First-principles data

NaNCO (space group R3m), -2% biaxial strain in the (11-20) plane by vdW-DF -> calculated VBM–CBM gap 4.51 eV
half-Heusler LiZnAs (space group F$\bar{4}$3m) by r²SCAN -> calculated VBM–CBM gap 1.21 eV; vs expt.: band gap = 1.51 eV (300 K, optical absorption edge)
LiF (space group Fm-3m), -2% biaxial strain in the (111) plane by GGA-PBEsol -> calculated VBM–CBM gap 9.32 eV; vs expt.: unstrained LiF (rock salt, Fm-3m): band gap = 13.7 eV (mostly low-temperature values)
diamond (C), +1% biaxial strain in the (001) plane by GW (G₀W₀@PBE) -> calculated VBM–CBM gap 5.06 eV; vs expt.: unstrained C (diamond, Fd-3m): band gap = 5.4 eV (300 K)
GaAl$_3$As$_4$ (space group P$\bar{4}$3m), on the lattice of InAl3As4 by r²SCAN -> calculated VBM–CBM gap 1.35 eV; vs expt.: unstrained Ga0.25Al0.75As (alloy, F-43m): band gap = 2.0 eV (300 K, indirect, Schottky barrier photoresponse)
SiSn (space group P6$_3$mc), +1.5% biaxial strain in the (0001) plane by AM05 -> calculated VBM–CBM gap 0.00 eV
double perovskite Ba$_2$InSbO$_6$ by HSEsol -> calculated VBM–CBM gap 2.45 eV
wurtzite SiC, at 10 GPa by GW (G₀W₀@PBE) -> calculated VBM–CBM gap 3.08 eV; vs expt.: SiC (2H, P63mc) at ambient pressure: band gap = 3.3 eV (indirect)
ScInYN$_3$ (space group P3m1) by DFT-LDA -> calculated VBM–CBM gap 1.07 eV
rock-salt KCl (space group Fm$\bar{3}$m) by GW (G₀W₀@PBE) -> calculated VBM–CBM gap 8.16 eV; vs expt.: band gap = 8.5 eV (NaCl structure, approximate value)
wurtzite AlN (space group P63mc), +1.2% biaxial strain in the (0001) plane by WC -> calculated VBM–CBM gap 3.95 eV; vs expt.: unstrained AlN (2H, P63mc): band gap = 6.2 eV (direct)
cubic BAs (space group F-43m), +1.2% biaxial strain in the (111) plane by GW (G₀W₀@PBEsol) -> calculated VBM–CBM gap 1.69 eV; vs expt.: unstrained BAs (zincblende, F-43m): band gap = 1.82 eV
marcasite-type FeSe$_2$, +2% uniaxial strain along [001], other dimensions held by GW (G₀W₀@PBE) -> calculated VBM–CBM gap 0.63 eV; vs expt.: unstrained FeSe2 (Pnnm): band gap = 0.9 eV
O3-NaCoO2 (space group R-3m) by B3LYP -> calculated VBM–CBM gap 4.17 eV
rock-salt KH by HSE -> calculated VBM–CBM gap 4.25 eV
InAuAgSb (space group P3m1) by GGA-PBEsol -> calculated VBM–CBM gap 0.00 eV